{"compound": "In3AlP2As2", "space_group": "Amm2, orthorhombic", "method": "r2SCAN meta-GGA", "remark": "without LO-TO splitting", "highest-frequency Γ mode without LO–TO splitting [1/cm]": 361}
{"compound": "rock-salt GaP", "space_group": "Fm-3m", "method": "SCAN", "remark": "doubtful: it includes the strain energy of another functional's geometry", "relative energy vs. the sphalerite-type polymorph [meV atom⁻¹]": 473.3}
{"compound": "Ru2CuAg", "space_group": "Pmmm", "method": "DFT (PBEsol)", "density of electronic states g(E) within roughly 0.2 eV on either side of the Fermi level [states/eV per atom]": 1.267, "avg. Fermi velocity vF [10⁵ m/s]": 3.266, "Voigt–Reuss–Hill shear modulus [GPa]": 62.10, "modulus of elasticity (Hill average) [GPa]": 169.2, "Poisson's ratio (Hill)": 0.362, "longitudinal wave speed cL in a polycrystal [km/s]": 5.071}
{"compound": "SnPbCd2SeTe3", "space_group": "Pm", "method": "r2SCAN+rVV10", "hole effective mass mh* harmonically averaged over directions [m_0]": 0.666, "ΔH_mix relative to Pb2Cd2SeTe3 (Pm) and Sn2Cd2SeTe3 (Pm) [meV atom⁻¹]": -3.853}
{"compound": "Mg2STe", "space_group": "P3m1", "system": "at 4 GPa", "method": "DFT (PBEsol)", "lowest zone-center optical phonon frequency (negative if imaginary) [1/cm]": 52.35}
{"compound": "KCu3O2", "space_group": "P2", "method": "r2SCAN+rVV10", "remark": "doubtful", "hole effective mass mh* harmonically averaged over directions [m_0]": 2.216}
{"compound": "In2AlAs3", "space_group": "Cm", "method": "DFT (PBEsol)", "calculated bandgap [eV]": 0.00}
{"compound": "HfSe2I2", "space_group": "C2/m", "method": "HSE06+D3(BJ)", "calculated bandgap [eV]": 1.89}
{"compound": "ScSbNi2O6", "space_group": "R3, rhombohedral", "system": "-1.5% biaxial strain in the (11-20) plane", "method": "r2SCAN meta-GGA", "remark": "not the ground state", "V/N [Å3/atom]": 10.6}
{"compound": "Y-Zn-Ga-Sn compound Y6Zn4GaSn", "space_group": "C2/m, monoclinic", "method": "PET-OMAD-S (machine-learned potential)", "ΔHf [eV/atom]": -0.50}
{"compound": "Ta-W-Ir compound Ta2W2Ir", "space_group": "I4/mmm, tetragonal", "method": "HSE06 hybrid DFT", "calculated bandgap [eV]": 0.00}
{"compound": "Ag2CO3", "space_group": "P21/m", "system": "at 7.5 GPa", "method": "DFT-LDA", "calculated bandgap [eV]": 0.64, "experiment": "Ag2CO3 (monoclinic, P21/m) at ambient pressure: band gap = 2.36 eV (powder, UV-vis diffuse reflectance)"}
{"compound": "BaSrSbCl", "space_group": "R3m, rhombohedral", "method": "PET-MAD-S 1.6 (machine-learned potential)", "C44 [GPa]": 15.11, "Poisson's ratio (Hill)": 0.265, "longitudinal wave speed cL in a polycrystal [km/s]": 3.197, "polycrystalline transverse sound velocity [km/s]": 1.809, "Debye temperature derived from elastic moduli [K]": 178.4}
{"compound": "PdSiTe", "space_group": "F-43m, cubic", "method": "SevenNet-l3i5 (machine-learned potential)", "lowest zone-center optical phonon frequency (negative if imaginary) [1/cm]": -120.3}
{"compound": "GaIn3As3Sb", "space_group": "P3m1, trigonal", "method": "HSE06 hybrid DFT", "V/N [Å3/atom]": 28.7}
{"compound": "Ca-Sc-Co-Pb compound CaScCo2Pb2", "space_group": "P-3m1, trigonal", "method": "HSE06 hybrid DFT", "remark": "without LO-TO splitting", "highest-frequency Γ mode without LO–TO splitting [1/cm]": 236}